With PBE0, we obtain for zinc-blende CdSe in F$\bar{4}$3m, cubic a computed E$_{gap}$ of 2.08 eV. Measurements on it find a band gap of 1.7 eV (sphalerite, 300 K, direct).
Calculations on Ba$_{2}$SmInTe$_{5}$ in Cmc2$_{1}$, orthorhombic with HSE06+D3 yield a volume of 34.5 Å3/atom. Measurements on it find a volume of 35.76 Å³/atom (153 K, diffraction).
With DFT (r2SCAN), we obtain for xenotime YPO$_{4}$ in I4$_{1}$/amd, tetragonal an enthalpy of formation of -3.30 eV per atom.
Calculations on BaV$_{6}$O$_{11}$ in P6$_{3}$/mmc, hexagonal with PBE+D3 yield an incompressibility of 185 GPa.
Calculations on CaCl2-type CaBr$_{2}$ (lattice parameters and atomic positions from r2SCAN+rVV10) with RPA yield an E$_{coh}$ of 3.61 eV per atom. In the lab, it shows a cohesive energy of 259.9 kcal/mol.
Calculations on RbCu$_{2}$VS$_{4}$ in Ama2, orthorhombic with DFT-PBE yield a computed minimum direct band gap of 1.21 eV. In the lab, it shows a band gap of 1.45 eV (optical measurement).
With B3LYP, we obtain for Li$_{2}$In$_{2}$SiS$_{6}$ in Cc, monoclinic a computed E$_{gap}$ of 3.48 eV. In the lab, it shows an optical gap of 3.61 eV (at an unstated temperature).
With HSEsol, we obtain for alpha-MnS a unit-cell edge length a of 5.151 Å. Experiment gives it a = 5.224 Å (NaCl type).
With DFT (r2SCAN), we obtain for erbium aluminum garnet (Er$_{3}$Al$_{5}$O$_{12}$) a unit-cell edge length a of 11.934 Å. Experiment gives it a = 11.993 Å (garnet).
With HSEsol, we obtain for A15 Nb$_{3}$Al a local spin moment on Nb of 0.00 μ_B.
With HSE06+D3, we obtain for c-Zr3N4 in I-43d a computed E$_{gap}$ of 1.60 eV. Measurements on it find a band gap of 1.6 eV (cubic Th3P4 type, direct; spectroscopy combined with theory, soft X-ray spectroscopy).
Calculations on AlAs with DFT-PBEsol yield a unit-cell edge length a of 5.676 Å. In the lab, it shows a = 5.66 Å (zincblende, 291 K).
With HSE06, corrected for spin-orbit coupling, we obtain for HgF in I4/mmm, tetragonal a computed E$_{gap}$ of 2.99 eV.
With RPBE, we obtain for LaOBr in P4/nmm, tetragonal (remark: it relaxed far from the starting structure) a computed minimum direct band gap of 4.05 eV. Experiment gives it an optical gap of 5.35 eV (powder, diffuse reflectance edge).
With r²SCAN+D3, we obtain for K$_{4}$Nb$_{6}$O$_{17}$ in Pna2$_{1}$, orthorhombic a volume of 15.3 Å3/atom. Measurements on K4Nb6O17 (Pna21) find a volume of 15.55 Å³/atom (diffraction).
With HSE06+D3, we obtain for Tl$_{2}$O in R$\bar{3}$m, rhombohedral a computed E$_{gap}$ of 0.91 eV.
Calculations on RbCuZrS$_{3}$ in Cmcm, orthorhombic with vdW-DF2 yield a unit-cell edge length a of 3.883 Å, a unit cell dimension b of 14.896 Å and a cell length c of 10.106 Å. As measured, it has a = 3.76 Å (single crystal, 293 K, single-crystal X-ray diffraction, on the paper's own axes).
With rev-vdW-DF2, we obtain for tetragonal CsPb2Br5 in I4/mcm an enthalpy of formation of -1.20 eV per atom.
With r²SCAN0, we obtain for lacunar spinel GaV$_{4}$Se$_{8}$ in F$\bar{4}$3m, cubic a net spin moment of 0.54 μB/atom. When GaV4Se8 (rhombohedral lacunar spinel, R3m) is measured, the saturation moment per atom is 0.06462 μB (single crystal, in a saturating field, SQUID magnetometry).
Calculations on 3R-CuGaO$_{2}$ with r²SCANh yield a highest Γ-point phonon frequency including LO-TO splitting of 772 1/cm.
With r²SCAN+rVV10, we obtain for LaRu4Sb12 in Im-3 an E$_{coh}$ of 4.22 eV per atom.
Calculations on Hg3Se2Br2 in C2/m with revTPSS yield a unit-cell edge length a of 17.757 Å, a unit cell dimension b of 9.553 Å, a cell length c of 9.967 Å and a β angle of 90.78 °. Experimentally, it has a = 17.529, b = 9.408, c = 9.775 Å (on the paper's own axes).
With r²SCAN+rVV10 with independent particles and HSE06's gap, at long wavelengths, we obtain for rock-salt NaBr in Fm-3m (on the r2SCAN+rVV10 structure) a refractive index (RI) of 1.69 and a birefringence of 0.000. In experiments on it, the refractive index is 1.642 (at 589 nm).
With RPBE, we obtain for hexagonal YMnO$_{3}$ in P6$_{3}$cm, hexagonal a net spin moment of 0.27 μB/atom. As measured, YMnO3 (hexagonal, P63cm) has a saturation moment per atom of 0.04 μB (in a saturating field, average per Mn over oxygen-deficient strained film on Al2O3 with coexisting ferromagnetic and antiferromagnetic regions, SQUID magnetometry).
Calculations on rhombohedral NiS with r²SCAN+rVV10 yield a volume of 13.4 Å3/atom. Measurements on NiS (R3m) find a volume of 14.02 Å³/atom (diffraction).
Calculations on Cr5Si3 in I4/mcm with vdW-DF3-opt2 yield a unit-cell edge length a of 9.031 Å and a cell length c of 4.554 Å. When it is measured, a = 9.17, c = 4.636 Å (tetragonal, X-ray diffraction).
Calculations on HfAu$_{2}$ in I4/mmm, tetragonal with LAK yield an enthalpy of formation of -0.47 eV per atom.
Calculations on CaCu5-type LaNi$_{5}$ with revPBE+D3 yield a unit-cell edge length a of 4.912 Å and a cell length c of 3.932 Å. Experimentally, LaNi5 (P6/mmm) has a = 5.017, c = 3.977 Å (CaCu5 type, 298 K).
Calculations on wolframite-type MgWO4 in P2/c (on the r2SCAN structure) with AFQMC yield an E$_{coh}$ of 6.15 eV per atom.
Calculations on NdPO4 in P21/c with revPBE+D3 yield an incompressibility of 117 GPa. As measured, it has a bulk modulus of 127 GPa (polycrystal).
With r²SCANh, we obtain for strontianite (SrCO$_{3}$) in Pnma, orthorhombic a C$_{33}$ of 111 GPa, a C$_{44}$ of 39.4 GPa and a C$_{66}$ of 28.6 GPa.
With DFT-PBEsol, we obtain for tetragonal zircon BiVO4 in I41/amd an incompressibility of 121 GPa. In the lab, BiVO4 (C2/c) shows a bulk modulus of 150 GPa.